Task: estimate the hybrid DFT (HSE06) result for Al2Ga4SbPAs4 [Cm].
Answer: calculated E$_{gap}$ 1.38 eV

Q: What does HISS give for rhombohedral Ni$_{7}$Co [R$\bar{3}$m] (remark: doubtful: the cell isn't fully relaxed)?
A: The calculated E$_{gap}$ is 0.00 eV.

Q: What does CAM-B3LYP give for Tl2TaSBr5 [I4mm]?
A: The calculated E$_{gap}$ is 5.62 eV.

Task: estimate the vdW-DF-cx result for Sn3ZnTe4 [R-3m].
Answer: calculated E$_{gap}$ 0.00 eV

Task: estimate the r²SCAN50 result for Ba2SiSe2S2 [P21/m].
Answer: calculated E$_{gap}$ 5.98 eV

Q: What does M06-SX give for ZnTaVO6 [Cm]?
A: The calculated E$_{gap}$ is 4.53 eV.

Q: What does DFT (r2SCAN) give for MgCd2Y3Au2Ag [Amm2] (Amm2 order with 33% unlike pairs)?
A: The calculated E$_{gap}$ is 0.00 eV.

Q: What does BEEF-vdW give for orthorhombic Y$_{8}$C$_{2}$BiAs$_{3}$ [Amm2] (in the Y$_{8}$C$_{2}$BiSb$_{3}$ lattice)?
A: The calculated E$_{gap}$ is 0.00 eV.

In the lab, BiO2 (C2/c) shows an optical gap of 2.0 eV (monoclinic, powder, UV-Vis diffuse reflectance).
Task: estimate the LAK result for BiO2 [C2/c].
Answer: calculated E$_{gap}$ 1.72 eV

Task: estimate the rSCAN result for orthorhombic BaCuZn$_{2}$ [Cmcm].
Answer: calculated E$_{gap}$ 0.00 eV

Measurements on Ni3Si (Pm-3m) find a band gap of 0 eV (metallic, no gap).
Q: What does DFT (PBEsol) give for cubic trinickel silicide [Fm$\bar{3}$m]?
A: The calculated E$_{gap}$ is 0.00 eV.

Q: What does OFR2 give for monoclinic Hf$_{2}$Ta$_{6}$SiGe$_{3}$ [C2]?
A: The calculated E$_{gap}$ is 0.00 eV.

Task: estimate the vdW-DF-cx result for tetragonal SrMg$_{6}$Al$_{2}$ [P4/mmm] (+1.5% biaxial strain parallel to (001), zero out-of-plane strain).
Answer: calculated E$_{gap}$ 0.00 eV

Task: estimate the PBE0 result for PbHg3SSe3 [P3m1] (-4.5% biaxial strain in the (0001) plane) (remark: doubtful).
Answer: calculated E$_{gap}$ 1.24 eV

Task: estimate the LAK result for K2BaMnV2O8 [P-3m1].
Answer: calculated E$_{gap}$ 2.74 eV

Q: What does DFT (LDA) give for rhombohedral PdCoSn$_{6}$ [R$\bar{3}$]?
A: The calculated E$_{gap}$ is 0.00 eV.

Q: What does hybrid DFT (HSE06) give for trigonal Co$_{3}$NiAl$_{4}$ [P3m1]?
A: The calculated E$_{gap}$ is 0.00 eV.

Task: estimate the BEEF-vdW result for orthorhombic IrPtRh$_{4}$Ni$_{2}$Al$_{8}$ [Imm2] (-4.5% uniaxial strain parallel to [001]).
Answer: calculated E$_{gap}$ 0.00 eV

In experiments on unstrained WP2 (Cmc21), the band gap is 0 eV (a metal, no gap).
Q: What does hybrid DFT (HSE06) give for orthorhombic tungsten diphosphide ([100]–[001] shear strain: +3.6%)?
A: The calculated E$_{gap}$ is 0.00 eV.

Task: estimate the hybrid DFT (HSE06) result for orthorhombic TaCuAl [Imma].
Answer: calculated E$_{gap}$ 0.00 eV

Q: What does hybrid DFT (HSE06) give for monoclinic Pb$_{2}$V$_{3}$O$_{8}$ [C2/m] (in the Pb$_{2}$Ti$_{3}$O$_{8}$ lattice)?
A: The calculated E$_{gap}$ is 2.22 eV.

Q: What does HSE06+D3 give for monoclinic As$_{2}$OS$_{2}$ [C2/m]?
A: The calculated E$_{gap}$ is 2.21 eV.

Q: What does HSE06+D3 give for triclinic HgGaCl$_{4}$ [P$\bar{1}$] (+2.4% uniaxial strain parallel to [100])?
A: The calculated E$_{gap}$ is 3.96 eV.

Q: What does SCAN give for tetragonal Tl$_{4}$CdHgSi$_{2}$Se$_{8}$ [P$\bar{4}$2m]?
A: The calculated E$_{gap}$ is 1.07 eV.